Task: estimate the vdW-DF-C09 result for Al3Ni2Rh (P4/mmm, #123).
Answer: cell volume per atom 12.4 Å³ per atom

Q: What does PET-OMAD-S+D3(BJ) (machine-learned potential) give for HfLi2Br6 (P-31m, #162)?
A: The cell volume per atom is 24.2 Å³ per atom.

Task: estimate the PBEsol result for Al2Ga4N4SbP (Cm, #8).
Answer: cell volume per atom 14.5 Å³ per atom

Q: What does PBEsol give for PdTiGeSi (Pmn2_1, #31)?
A: The cell volume per atom is 15.7 Å³ per atom.

Task: estimate the PET-OMAD-S (machine-learned potential) result for GaAl2P3 (C2221).
Answer: cell volume per atom 20.4 Å³ per atom

Task: estimate the TPSS result for TaRuRhGa (F-43m).
Answer: cell volume per atom 14.8 Å³ per atom

In the lab, VFe (Pm-3m) shows a volume of 12.32 Å³/atom (diffraction).
Q: What does r²SCAN give for CsCl-type VFe (remark: doubtful)?
A: The cell volume per atom is 12.7 Å³ per atom.

Q: What does vdW-DF3-opt1 give for BiPb2Sr (P4/mmm, #123)?
A: The cell volume per atom is 30.8 Å³ per atom.

Task: estimate the LDA result for CoMn (P-6m2, #187).
Answer: cell volume per atom 9.8 Å³ per atom

Q: What does r²SCAN give for GaZnAu4Sc2 (P4/mmm, #123)?
A: The cell volume per atom is 17.5 Å³ per atom.

Task: estimate the CHGNet 0.3.0 (machine-learned potential) result for MnScAsO (P4/nmm, #129) (-0.5% biaxial strain in the (001) plane).
Answer: cell volume per atom 15.6 Å³ per atom

Q: What does PET-OMAD-S (machine-learned potential) give for GaAlN2 (R-3m) (at 3 GPa)?
A: The cell volume per atom is 8.8 Å³ per atom.